{"compound": "tetragonal lithium aluminum chloride (LiAlCl4)", "space_group": "P-42c, #112", "method": "GGA-PBE", "mean atomic volume [A^3/atom]": 27.8, "experiment": "LiAlCl4 (P21/c): volume = 24.63 Å³/atom (diffraction)"}
{"compound": "4H diamond (C)", "space_group": "P63/mmc, #194", "system": "[0001] axis strained uniaxially by +1.6%", "method": "DFT-LDA", "⟨ε_∞⟩": 5.818, "long-wavelength refractive index n_∞ averaged over polarisation directions": 2.412, "optical birefringence (extraordinary minus ordinary)": 0.086, "experiment": "unstrained C (graphite, P63/mmc): size of the birefringence = 0.5 (single crystal); unstrained C (phase not stated): electronic permittivity = 5.7 (optical dielectric constant), refractive index = 2.42 (at 589 nm, 4-coordinate polymorph)"}
{"compound": "YScAlN3", "space_group": "C2/m", "method": "r2SCAN meta-GGA", "theoretical smallest direct gap [eV]": 1.550}
{"compound": "tetragonal gallium scandium aluminum oxide (Ga2ScAlO6)", "space_group": "P4/mmm, #123", "method": "GGA-PBE", "formation energy from the elements [eV atom⁻¹]": -1.48}
{"compound": "BN", "space_group": "P63/mmc", "system": "+2% biaxial strain in the (0001) plane, other dimensions held", "method": "r2SCAN+rVV10", "elastic strain energy [meV/atom]": 23.84, "⟨σ_∥⟩ (tension positive) [GPa]": 20.47}
{"compound": "FePtSb", "space_group": "P-62m", "system": "at 6 GPa", "method": "GGA-PBEsol", "net magnetic moment μ [Bohr magnetons per atom]": 0.79}
{"compound": "monoclinic Zr3CN2", "space_group": "C2/m, #12", "method": "BLYP", "theoretical bandgap energy [eV]": 0.00}
{"compound": "cubic copper silver oxide (CuAgO)", "space_group": "F-43m, #216", "method": "rSCAN", "avg. Fermi velocity v_F [10⁵ m/s]": 1.243}
{"compound": "cubic KNaSbNbO6", "space_group": "F-43m, #216", "method": "GGA-PBE", "low-frequency dielectric constant": 37.5}
{"compound": "trigonal BiSbS3", "space_group": "P3m1, #156", "system": "cell parameters taken from MoSbS3", "method": "rev-vdW-DF2", "mean nearest-neighbour (NN) spacing [angstrom]": 2.655, "average distance from the Bi site to its 4 nearest neighbors [angstrom]": 2.698}
{"compound": "rhombohedral Zn4Sn2SiGeO12", "space_group": "R3, #146", "method": "PBE+D3(BJ)", "CBM effective mass [mₑ]": 0.21}
{"compound": "cubic LiNiZn2 intermetallic", "space_group": "Fm-3m, #225", "method": "PW91", "mean atomic volume [A^3/atom]": 12.7}
{"compound": "Bi3AsSe6", "system": "atomically thin sheet, +2.4% uniaxial strain along the shortest lattice vector", "method": "GGA-PBE", "transverse in-plane strain ε_trans [%]": -0.665}
{"compound": "zircon-type ScPO4", "system": "[110] axis strained uniaxially by -0.75%", "method": "GGA-PBEsol", "mean atomic volume [A^3/atom]": 10.4, "experiment": "unstrained ScPO4 (I41/amd): volume = 10.43 Å³/atom (diffraction)"}
{"compound": "orthorhombic barium strontium zirconium oxide (BaSrZr2O6)", "space_group": "Cmmm, #65", "method": "GGA-PBEsol", "formation energy from the elements [eV atom⁻¹]": -3.40}
{"compound": "CdB4Si", "space_group": "Pmmm", "method": "PET-MAD-S 1.6 (machine-learned potential)", "mean atomic volume [A^3/atom]": 10.2}